Ta₃NbO₈ in P2/m by DFT-PBE => cell volume per atom 12.0 Å3/atom
α-Ga₄GeO₈ by DFT (r2SCAN) => cell volume per atom 10.9 Å3/atom; vs experiment: volume 10.84 Å³/atom (diffraction)